At the HSE06@PBE level, a (100)-oriented surface of alpha-CdO4S (No. 31) (d_slab = 6.5 Å) shows a calculated electronic band gap of 4.87 eV. At the GGA-PBEsol level, Ni2Si (Pnma) shows a calculated electronic band gap of 0.00 eV. In the lab, it shows a band gap of 0 eV (metallic, no gap). According to r²SCAN, a (10-10)-oriented surface of SeSn3Te2 (No. 164) (d_slab = 3.8 Å) has a calculated electronic band gap of 0.00 eV. At the PBE+D4 level, BiSbTe3 (No. 11) (remark: doubtful: the gap is so narrow that the bands may be crossed or inverted) shows a calculated electronic band gap of 0.07 eV. At the HSE06@PBE level, a 2D form of HfSSe (No. 156) (layer count 2) shows a calculated electronic band gap of 1.44 eV. At the HSEsol level, scheelite-type AgO4Re shows a calculated electronic band gap of 3.89 eV. At the GGA-PBE level, a (001)-oriented surface of red P2Zn (d_slab = 4.6 Å) shows a calculated electronic band gap of 1.54 eV. When bulk P2Zn (P41212) is measured, the band gap is 2.14 eV (300 K, indirect absorption edge). According to HSE06@PBE, BaN2O12Si6Sr2 (No. 147) has a calculated electronic band gap of 6.40 eV. At the HSE06+D3(BJ) level, ordered Si0.5Ge0.5O2 (No. 1) shows a calculated electronic band gap of 6.29 eV. According to GGA-PBE, a (11-20)-oriented surface of ordered Ga0.5Al0.5P0.75As0.25 (No. 160) (d_slab = 5.9 Å) has a calculated electronic band gap of 0.49 eV. At the r²SCAN level, a sheet of Bi6Sb2Se7S5 shows a calculated electronic band gap of 1.05 eV. According to mBJ, ordered Cd2Sn0.5Si0.5O4 (No. 12) has a calculated electronic band gap of 2.22 eV. At the revPBE level, a slab model of the (010) surface of As2CrMn (thickness t ≈ 12 Å (ordered-cell indices), Mo substitution at the outermost Cr sites) shows a calculated electronic band gap of 0.00 eV. According to HSE06@PBE, a (110)-oriented surface of HfS4Sn (No. 74) (d_slab = 5.1 Å) has a calculated electronic band gap of 2.13 eV. At the PBE0@PBE level, a 2D form of OSn (No. 31) (1L nanosheet) shows a calculated electronic band gap of 4.07 eV. Experimentally, OSn (P4/nmm) has an optical gap of 4.2 eV (nanostructure, 1 layer, electron energy-loss onset). At the GGA-PBEsol level, a slab model of the (10-10) surface of SeZn (thickness ≈ 14 Å) shows a calculated electronic band gap of 1.60 eV. At the GGA-PBE level, Cs2SnI6 (Fm-3m) shows a calculated electronic band gap of 0.27 eV. According to HSE06@PBE, the (110) surface of Ga2AlAs3 (Cmc21) (11.8 Å film) has a calculated electronic band gap of 1.95 eV. According to HSE03, In4PAs2Sb (Pmm2) has a calculated electronic band gap of 0.00 eV. At the HSEsol level, Ag2I4InTl (No. 97) shows a calculated electronic band gap of 1.26 eV. According to HSE, Al5As6In (No. 8) has a calculated electronic band gap of 2.10 eV. At the HSE06@PBE level, a (0001)-oriented surface of alpha-quartz GeO2 (d_slab = 7.5 Å) shows a calculated electronic band gap of 4.80 eV. As measured, bulk GeO2 (hexagonal, quartz type, P3121) has a band gap of 6.6 eV. At the r²SCAN+D3(BJ) level, a slab model of the (001) surface of AgCuSn (≈13 Å thick, Sn → Au substitution at the outermost Sn sites) shows a calculated electronic band gap of 0.00 eV. At the HSE level, AgS2Sc (No. 160) shows a calculated electronic band gap of 2.28 eV. According to GW (G0W0@PBE), ordered Sn0.5Ge0.5Te (No. 6) has a calculated electronic band gap of 0.23 eV. At the GGA-PBEsol level, a (010)-oriented surface of C3MoNbW (No. 38) (d_slab = 5.9 Å) shows a calculated electronic band gap of 0.00 eV. According to WC, a slab model of the (110) surface of BiNa (approximately 12 Å thick, {100} in cubic notation, with silver replacing the outermost sodium) has a calculated electronic band gap of 0.00 eV. According to GW (G0W0@PBE), ordered Ba0.5Sr0.5Hf0.5Zr0.5O3 (No. 47) has a calculated electronic band gap of 4.98 eV. At the HSE06@PBE level, a sheet of WSSe (R3m) (3 layers) shows a calculated electronic band gap of 0.99 eV. Measurements on WSSe (R3m) find an optical gap of 1.84 eV (film, 1 layer, photoluminescence band centre). According to PBE0@PBE, a sheet of α-GeSe (Pnma) (4 layers) has a calculated electronic band gap of 1.92 eV. In experiments on GeSe (Pnma), the band gap is 1.26 eV (nanostructure, 4 layers, diffuse reflectance). According to rev-vdW-DF2, a (11-20)-oriented surface of CHfNNb (No. 160) (d_slab = 6.3 Å) has a calculated electronic band gap of 0.00 eV. At the GGA-PBE level, SnSiO4 (F222) shows a calculated electronic band gap of 2.51 eV.